First-principles data

Calculations on CaLaZnTaO6 (Cm) with HISS+SOC yield an average volume per atom of 12.4 Å3/atom.
With r²SCAN, we obtain for CoRhTa (P63/mmc, No. 194) (-1.5% biaxial strain in the (0001) plane) an average volume per atom of 13.4 Å3/atom.
With PET-OMAD-S (machine-learned potential), we obtain for Au3Zn2Al (Cmmm) an average volume per atom of 15.5 Å3/atom.
With r²SCAN+rVV10+SOC, we obtain for AsB4NP2 (Pmm2, No. 25) an average volume per atom of 10.6 Å3/atom.
Calculations on KLaO6Ti2 (C2/m, No. 12) (+2% uniaxial strain along [010]) with MACE-MPA-0 (machine-learned potential) yield an average volume per atom of 17.4 Å3/atom.
Calculations on CaIn2Se4 (I422, No. 97) with PET-OMat-S (machine-learned potential) yield an average volume per atom of 28.5 Å3/atom.
Calculations on Cs3Au2Br (Immm) with PET-OMat-S (machine-learned potential) yield an average volume per atom of 51.2 Å3/atom.
With MACE-MPA-0+D3(BJ) (machine-learned potential), we obtain for HInOSe (P21/m, No. 11) an average volume per atom of 17.1 Å3/atom.
Calculations on Ti5SnIn2O2 (I4/mmm) with r²SCAN yield an average volume per atom of 16.0 Å3/atom.
Calculations on CaMgTe2 (P4/mmm) with TM yield an average volume per atom of 29.0 Å3/atom.
Calculations on AuPt5 (P-62m, No. 189) with HSE yield an average volume per atom of 15.6 Å3/atom.
Calculations on LiO (dilithium peroxide) (P42/mnm, No. 136) with PET-MAD-S 1.6 (machine-learned potential) yield an average volume per atom of 9.6 Å3/atom. Experimentally, LiO (P63/mmc) has a volume of 8.37 Å³/atom (diffraction).
With GGA-PBEsol, we obtain for SnO2 (stannic oxide) (Cc, No. 9) an average volume per atom of 22.2 Å3/atom. Experimentally, SnO2 (P42/mnm) has a volume of 11.91 Å³/atom (diffraction).
Calculations on CaCuO2 (P4/mmm, No. 123) (+1.5% uniaxial strain along [110]) with rMS-RPBEl yield an average volume per atom of 12.3 Å3/atom.
Calculations on Cd2Zn2S3Te (R3m) (-1% biaxial strain in the (0001) plane) with GGA-PBEsol yield an average volume per atom of 23.6 Å3/atom.
With r²SCAN+rVV10, we obtain for Ga3NiSc2 (P3m1, No. 156) an average volume per atom of 16.8 Å3/atom.